{"formula": "AcOCl", "sg": "P4/nmm", "xc": "HSE06", "electronic permittivity": 3.67, "refractive index": 1.92, "birefringence": 0.032, "reflectance below the gap": 0.099, "electronic polarisability [Å³ per formula unit]": 7.28}
{"formula": "Sc3As2S", "sg": "Immm", "xc": "r2SCAN", "plasma energy (a) [eV]": 4.2, "plasma energy (b) [eV]": 4.4, "plasma energy (c) [eV]": 4.2}
{"formula": "TbH2Br", "sg": "R-3m", "xc": "r²SCAN+rVV10 and r²SCAN", "electron Frohlich coupling": 1.06, "electron polaron binding [meV]": 87, "electron polaron mass [m_e]": 0.83, "hole Frohlich coupling": 0.722, "hole polaron binding [meV]": 58, "hole polaron mass [m_e]": 0.33}
{"formula": "Ag2SrBaS2F2", "sg": "P4mm", "xc": "r2SCAN", "mean on site force constant (Ag) [N/m]": 40, "mean on site force constant (Ba) [N/m]": 103, "mean on site force constant (Sr) [N/m]": 90, "mean on site force constant (S) [N/m]": 74, "mean on site force constant (F) [N/m]": 70}
{"formula": "ZnSrSbF", "sg": "P4/nmm", "case": "holes", "xc": "r²SCAN with spin–orbit coupling", "remark": "The undoped crystal's own electrons and holes change the coefficient by 10 μV/K or more up to 10¹⁹ per cm³ at 300 K, up to 10²⁰ at 600 K and up to 10²⁰ at 900 K, and the second set's often at heavier doping and lower temperature too. Those values, of which some even have their sign reversed, hang on the gap, and on giving electrons and holes the same relaxation time. r2SCAN usually makes a gap too narrow. HSE06 gives these bands a gap of 0.35 eV", "Seebeck coefficient at 600 K (doping 1e+18 per cm³) [μV/K]": -31, "Seebeck coefficient at 600 K (doping 1e+19 per cm³) [μV/K]": -14, "Seebeck coefficient at 600 K (doping 1e+20 per cm³) [μV/K]": 118, "Seebeck coefficient at 600 K (doping 1e+21 per cm³) [μV/K]": 79}
{"formula": "Y3InO", "sg": "Pm-3m", "xc": "r2SCAN", "vibrational free energy (50 K) [meV/atom]": 32, "vibrational free energy (100 K) [meV/atom]": 28, "vibrational free energy (200 K) [meV/atom]": 8, "vibrational free energy (298 K) [meV/atom]": -22, "vibrational free energy (600 K) [meV/atom]": -158, "vibrational free energy (1000 K) [meV/atom]": -397}
{"formula": "MgPdF6", "sg": "P-31c", "case": "holes", "xc": "HSE06 with spin–orbit coupling", "remark": "The holes are so heavy that they may hop rather than move in bands, which the calculation assumes", "Seebeck coefficient at 900 K (doping 1e+18 per cm³) [μV/K]": 853, "Seebeck coefficient at 900 K (doping 1e+19 per cm³) [μV/K]": 655, "Seebeck coefficient at 900 K (doping 1e+20 per cm³) [μV/K]": 456, "Seebeck coefficient at 900 K (doping 1e+21 per cm³) [μV/K]": 256}
{"formula": "Mo2O3", "sg": "R-3c", "xc": "r²SCAN+U and HSE06", "static dielectric constant": 11.5}
{"formula": "Mg4TeSe2S", "sg": "P-4m2", "xc": "r²SCAN+rVV10 and r²SCAN", "strongest Raman line [cm-1]": 326, "strongest Raman line percent of area": 39, "strongest Raman line efficiency [×10⁻⁹ per cm per sr]": 51, "total Raman efficiency [×10⁻⁹ per cm per sr]": 130, "mean electronic permittivity": 4.38}
{"formula": "half-Heusler SnNiZr", "sg": "F-43m", "xc": "r2SCAN", "elastic constant (C11) [GPa]": 257, "elastic constant (C12) [GPa]": 69.6, "elastic constant (C44) [GPa]": 73.5}
{"formula": "VTaCu6S8", "sg": "P-4m2", "xc": "r2SCAN", "mean longitudinal polar phonon [meV]": 44}
{"formula": "ZnSiF6", "sg": "R-3", "xc": "r2SCAN", "highest phonon frequency [cm-1]": 851, "highest longitudinal phonon frequency at gamma [cm-1]": 850, "mean phonon frequency [cm-1]": 367, "Debye temperature of the mean phonon frequency [K]": 704, "widest phonon gap [cm-1]": 92, "zero point energy [meV/atom]": 68.3}
{"formula": "V4CrCuO12", "sg": "C2", "xc": "r²SCAN+U and HSE06", "elastic constant (C11) [GPa]": 130, "elastic constant (C12) [GPa]": 57.7, "elastic constant (C13) [GPa]": 53.2, "elastic constant (C22) [GPa]": 103, "elastic constant (C23) [GPa]": 50.4, "elastic constant (C33) [GPa]": 116}
{"formula": "In5As3S3", "sg": "Pmm2", "case": "holes", "xc": "r²SCAN with spin–orbit coupling", "remark": "The undoped crystal's own electrons and holes change the coefficient by 10 μV/K or more up to 10¹⁸ per cm³ at 900 K, and the second set's often at heavier doping and lower temperature too. Those values hang on the gap, and on giving electrons and holes the same relaxation time. r2SCAN usually makes a gap too narrow. HSE06 gives these bands a gap of 0.98 eV", "Seebeck coefficient at 900 K (doping 1e+18 per cm³) [μV/K]": 290, "Seebeck coefficient at 900 K (doping 1e+19 per cm³) [μV/K]": 359, "Seebeck coefficient at 900 K (doping 1e+20 per cm³) [μV/K]": 178, "Seebeck coefficient at 900 K (doping 1e+21 per cm³) [μV/K]": 81}
{"formula": "magnesite (MgCO3)", "experimental value": "highest zone-centre phonon = 1446 cm⁻¹ (single crystal, Raman)", "xc": "r2SCAN", "remark": "without LO-TO splitting", "highest zone-center phonon [cm-1]": 1459}
{"formula": "AlAg2BO4", "sg": "I-4", "xc": "r2SCAN", "largest Pockels coefficient [pm/V]": 3.17, "largest n3r [pm/V]": 27.2, "largest n3r over the permittivity along the field [pm/V]": 2.52}